* SnTe5, thin (100)-oriented layer, ca. 11 Å thick: DFT (PBEsol) (remark: doubtful) density of states within about 0.2 eV of the Fermi level 0.497 states/eV per atom
* Al3CuTi2 (No. 194): BEEF-vdW density of states within about 0.4 eV of the Fermi level 0.749 states/eV per atom, spin polarisation near the Fermi level -14.12 %, largest spin moment on one atom 0.436 μB
* Ag4GeSb3Te8 (No. 166), neutral Ag vacancy (V_Ag) (site 2 of 2), supercell of 32 atoms: HSE06 hybrid DFT density of states within about 0.4 eV of the Fermi level 0.295 states/eV per atom
* KRbC2O2 (No. 63): r2SCAN meta-GGA (remark: doubtful) hole mass (harmonic mean over directions) 2.605 m_e
* InAg2Sr2(010) (No. 15), t_film = 12.2 Å: DFT-LDA work function 2.41 eV
* Mg5SSe4(010) (No. 71), t_film = 10.8 Å: HSE06 hybrid DFT ionization potential 5.76 eV
* PdRh3Y4 (No. 123), neutral Pd-on-Rh antisite defect (Pd_Rh) (site 2 of 3), supercell of 32 atoms: r2SCAN meta-GGA density of states within about 0.4 eV of the Fermi level 0.503 states/eV per atom
* HgZnSe2 (No. 8): DFT (PBEsol) bulk modulus 57 GPa
* GaPt2Ti(10-10) (No. 194), t_film = 10.9 Å: DFT (PBEsol) work function 4.35 eV
* scandium(III) telluride (Sc2Te3) (No. 148), (11-20) face, t_film = 14.1 Å: HSEsol theoretical smallest direct gap 1.185 eV
* Nb6CN2 (No. 149), F dopant on a N site (F_N) (site 2 of 2), 1 out of 6: DFT (PBEsol) density of states within about 0.4 eV of the Fermi level 0.410 states/eV per atom
* wolframite-type scandium niobate(110), t_film = 3.7 Å: DFT-LDA theoretical smallest direct gap 3.297 eV [experiment: bulk ScNbO4 (monoclinic wolframite-type, P2/c): band gap = 4.8 eV (powder, UV-vis diffuse reflectance)]